## Zn2CdTe3 [Cc]
TASK results
computed band gap: 2.30 eV

## ZnMgO2 [P4/nmm], under an applied pressure of 2 GPa
LDA results
volume: 9.2 Å³/atom

## BaAgCl6 [R-3m]
PBEsol results
remark: without LO-TO splitting
highest zone-center phonon frequency: 257 cm-1

## NaGaTe2 [I4/mcm]
HSE06 results
lattice constant a: 8.230 Å
lattice constant c: 6.846 Å
density: 4.984 g/cm³
mean distance to the nearest neighbour: 2.842 Å
experiment: a = 8.22 Å

## Ni4TaHfSi4 [Cmmm]
PBEsol results
bulk modulus: 203 GPa

## Co4Rh5Ir [Cmmm]
r²SCAN results
remark: not the ground state; doubtful
formation energy: 0.04 eV/atom

## TeAsCl [P63mc]
AFQMC results
cohesive energy: 2.602 eV/atom

## Lu3K3SeS5 [P31m]
r2SCAN+D3(BJ) results
formation energy: -2.16 eV/atom